Mg5(OH)10·18H2O in P1 by r²SCAN → ρ_calc 1.86 g/cc, decomposition energy (negative if stable) 34 meV per atom, crystal binding energy relative to isolated atoms 3.75 eV atom⁻¹
C1 Cu1 N1 in P63mc by the RPA on the volume (on PBE's orbitals) → equilibrium volume V0 within the random phase approximation (RPA) 12.13 Å^3/atom
double perovskite La2NiTiO6 by r²SCAN+U → calculated minimum vertical gap between the valence and conduction bands 1.77 eV
LiBaAs in P-6m2 by r²SCAN+rVV10 → relative mass taken up as O2 in the first step 1.8 %
KH4Cl5 in P4/nbm by r²SCAN+rVV10 → E_form -0.96 eV atom⁻¹
O13 Pd2 Ta4 in P-1 by r²SCAN → volume 14.7 Å^3/atom
Ag1 Br1 H3 N1 in P21/m by r²SCAN+rVV10 → volume 13.3 Å^3/atom [lab value: volume 13.75 Å³/atom (100 K, diffraction)]
K1 P1 in P212121 by r²SCAN → bulk modulus K 21 GPa
Cu1 O2 Tb1 in R-3m, temperature: 1200 by PET-OMat corrected by r²SCAN, by classical dynamics at 300 K → linear thermal expansion coefficient at 300 K from molecular dynamics with a DFT-corrected potential 4.1 10⁻⁶/K
F5 Rb3 V1 in P63/mcm by r²SCAN+U → maximum local moment m_max 2.28 μB, magnetization 0.00 T, ferromagnetic stabilization energy relative to the lowest competing magnetic order -12 meV per magnetic atom
B2 ZrRu in Pm-3m by r²SCAN → volume 17.3 Å^3/atom [lab value: volume 17.16 Å³/atom (diffraction)]
Ba1 Cu1 F1 S1 in Cmcm by DD-r²SCANH with spin-orbit coupling → calculated bandgap energy 2.91 eV [lab value: Ba1 Cu1 F1 S1 (P4/nmm): band gap 3.2 eV (298 K, bulk, undoped)]